{"compound": "ScAlN2", "space_group": "Pmc21", "system": "Fe on Sc's site", "method": "HSE06 hybrid DFT", "trap level Et − Ev (+/0) [eV]": 0.45, "trap depth Ec − Et (+/0) [eV]": 3.77, "trap level Et − Ev (0/−) [eV]": 2.64, "trap depth Ec − Et (0/−) [eV]": 1.58}
{"compound": "SrTiO3 (strontium titanium oxide)", "space_group": "P21/m, No. 11", "method": "r2SCAN meta-GGA", "V/N [Å^3/atom]": 16.3, "experiment": "SrTiO3 (Pm-3m): volume 11.91 Å³/atom (diffraction)"}